{"formula": "HfZrNbN3", "sg": "#156", "case": "uniaxial strain ε = +3% along [0001]", "xc": "PET-OMAD-S (machine-learned potential)", "strain energy [meV/atom]": 7.352, "longitudinal stress in uniaxial tension (+) or compression (−) [GPa]": 6.582}
{"formula": "layered hexagonal AlN", "case": "initially P63/mmc", "xc": "DFT (PBE)", "remark": "doubtful", "static dielectric constant κ": 29.1, "experimental value": "AlN (phase not stated): static permittivity 8.5 (ceramic, liquid-phase sintered)"}
{"formula": "MgZn2O3", "sg": "#156", "case": "+1.5% biaxial strain parallel to (0001)", "xc": "r2SCAN meta-GGA", "ε_zz (z normal to the (0001) plane) [%]": -1.748}
{"formula": "rhombohedral perovskite BiAlO3", "case": "-2% biaxial strain parallel to (0001)", "xc": "MACE-MPA-0 (machine-learned potential)", "cell volume per atom [A^3/atom]": 11.2}
{"formula": "YNbSe2Te2", "sg": "#187", "case": "under an applied pressure of 6 GPa", "xc": "r²SCAN+D3(BJ)", "average DOS within approximately ±0.2 eV of the Fermi level [states/eV per atom]": 0.863}
{"formula": "TiVO4", "sg": "Pmn21", "case": "+6.75% shear strain between [001] and [100]", "xc": "PBE+U", "highest spin magnetic moment among all atomic sites [Bohr magnetons]": 1.001}
{"formula": "Fe3Co2Pd5", "sg": "#12", "case": "+0.8% biaxial strain parallel to (100)", "xc": "DFT-LDA", "average DOS within approximately ±0.2 eV of the Fermi level [states/eV per atom]": 1.020, "spin polarization near the Fermi level [%]": -72.25, "highest spin magnetic moment among all atomic sites [Bohr magnetons]": 2.967}
{"formula": "Zn5STe4", "sg": "R3m", "case": "+2.4% biaxial strain in the (0001) plane, other dimensions held", "xc": "PET-OMat-S (machine-learned potential)", "strain energy [meV/atom]": 10.31, "average in-plane stress (σ_xx + σ_yy)/2 (tensile > 0) [GPa]": 2.337}
{"formula": "ScNbO4", "sg": "#115", "case": "under an applied pressure of 6 GPa", "xc": "PBE0", "calculated electronic band gap [eV]": 4.00, "experimental value": "ScNbO4 (monoclinic wolframite-type, P2/c) at ambient pressure: band gap 4.8 eV (powder, UV-vis diffuse reflectance)"}
{"formula": "HfTi5N6", "sg": "#12", "case": "uniaxial strain ε = +0.8% along [100]", "xc": "DFT (PBEsol)", "average DOS within approximately ±0.4 eV of the Fermi level [states/eV per atom]": 0.399, "strain energy [meV/atom]": 0.809, "longitudinal stress in uniaxial tension (+) or compression (−) [GPa]": 3.617}
{"formula": "β-tridymite SiO2", "case": "-1.6% biaxial strain parallel to (10-10)", "xc": "DFT (PBE)", "strain energy [meV/atom]": 6.423, "average in-plane stress (σ_xx + σ_yy)/2 (tensile > 0) [GPa]": -3.543}
{"formula": "Lu8O8STe3", "sg": "P4/mmm", "xc": "MACE-MPA-0 (machine-learned potential)", "remark": "without LO-TO splitting", "ω_max(Γ) [cm⁻¹]": 502}